formula; symmetry; theory; remark; ω_max(Γ) [cm⁻¹]; observed
Y3WO7; Cmcm; r2SCAN+U; without LO-TO splitting; 836; -
GaAlP2; P-4m2; B3LYP; without LO-TO splitting; 427; -
KSbS2; C2/c; r2SCAN+rVV10; without LO-TO splitting; 331; -
beta-Li₃TaO₄; -; HSE; without LO-TO splitting; 821; -
triclinic NiV₂O₆; -; r2SCAN+U; without LO-TO splitting; 1004; -
erbium gallium garnet (Er₃Ga₅O₁₂); -; HSE06+D3; without LO-TO splitting; 783; -
wurtz-kesterite Ag₂ZnSiS₄; -; HSE; without LO-TO splitting; 525; -
tetragonal Ba₄Ti₃O₁₀; I4/mmm; r²SCAN; without LO-TO splitting; 642; -
monoclinic Li₂Ti₄O₉; C2/m; r2SCANh; without LO-TO splitting; 959; -
ilmenite-type MgTiO₃; -; r2SCANh; without LO-TO splitting; 729; highest zone-centre phonon 714 cm⁻¹ (powder, 293 K, Raman spectroscopy)
triclinic Bi₂FeGaO₆; P1; r2SCAN+U; without LO-TO splitting; 675; -
monoclinic Mg₄Mo₂O₉; C2/c; HSE; without LO-TO splitting; 834; -